Simulation summary

Ga4B3N7 (R3, #146) by DD-r2SCANH => calculated E_gap 5.27 eV
UPdPt4 (F-43m, #216) by GGA-PBEsol => calculated E_gap 0.00 eV
SC16 GaAs (Pa-3), +2.4% biaxial strain in the (001) plane, other dimensions held by r²SCAN => calculated E_gap 0.00 eV [experiment: GaAs (phase not stated): band gap = 1.42 eV (approximate, undoped)]
36H-SiC (P3m1, #156), uniaxial [0001] strain of +3% by r2SCAN+D4 => calculated E_gap 2.09 eV [experiment: unstrained SiC (3C): band gap = 2.3 eV (indirect; same value listed for 0 K and room temperature)]
CrAu2Ni (I-4m2), -3.6% uniaxial strain along [110] by r²SCAN => calculated E_gap 0.00 eV
InB6N4As3 (Imm2, #44), -2.4% biaxial strain parallel to (010), zero out-of-plane strain by r²SCAN => calculated E_gap 0.00 eV
BaSr2Ti3O9 (P4/mmm, #123), (100) plane strained biaxially by +2% by HSE => calculated E_gap 3.16 eV
Pb3Zn4Se7 (Cm, #8) by PBE0 => calculated E_gap 2.30 eV
Cd3SeTe2 (C2, #5), lattice fixed to that of Hg3SeTe2 by LDA => calculated E_gap 0.33 eV
Cu2Te (Cmcm) by HSE06+D3(BJ) (remark: doubtful: it relaxed to a cell whose proportions differ from the given one's by over 8%) => calculated E_gap 0.00 eV [experiment: Cu2Te (hexagonal): band gap = 1.1 eV (300 K, direct, uncertain)]
NbV4Pd5 (P4/mmm, #123) by r²SCAN => calculated E_gap 0.00 eV
YSnGe (P63/mmc) by HSE => calculated E_gap 0.00 eV
gamma′-Ni3Al (Pm-3m, #221), uniaxial ε_[111] = +1.6%, ε⊥ = 0 by HSE => calculated E_gap 0.00 eV [experiment: unstrained Ni3Al (Cu3Au type, Pm-3m): band gap = 0 eV (a metal, no gap)]
Sr2Ta2O7 (Cmc21, #36), (001) plane strained biaxially by +1% by HSE => calculated E_gap 4.34 eV [experiment: unstrained Sr2Ta2O7 (Cmcm): band gap = 4.5 eV]
C7H4BrNO (P21, #4), external pressure of 1 GPa by GW (G₀W₀@PBEsol) => calculated E_gap 4.75 eV
BaSrLa2CoTe2O12 (R3) by HSE => calculated E_gap 4.06 eV
HgGaCl4 (P-1, #2), uniaxial [100] strain of +2.4% by DD-PBE0 => calculated E_gap 5.10 eV
PdSn3P4 (Pc, #7) by MS2 => calculated E_gap 0.00 eV
ordered PbS0.2Se0.8 (C2/m, #12), (001) plane strained biaxially by +1% by r²SCAN => calculated E_gap 0.59 eV
Cs2AgBiCl6 double perovskite (Fm-3m, #225), (001) plane strained biaxially by -1.5% by DSH => calculated E_gap 3.92 eV [experiment: Cs2AgBiCl6 (Fm-3m): optical gap = 2.5 eV (from a Tauc plot for an indirect gap, at an unstated temperature, by diffuse reflectance, on a single crystal)]
PdO2F2 (P-1, #2), (100) plane strained biaxially by +0.8% by PBEsol+DMFT => calculated E_gap 1.26 eV
Sc2Co3Ir3B4 (P6/mmm, #191), under +1.12% shear between [1-100] and [0001] by PBEsol+DMFT => calculated E_gap 0.00 eV
PtPd3Ge2 (P-6m2, #187), lattice fixed to that of PtNi3Ge2 by PBEsol+SOC => calculated E_gap 0.00 eV
TiRuAl2 (F-43m), +2.25% biaxial strain in the (111) plane by QSGW => calculated E_gap 0.53 eV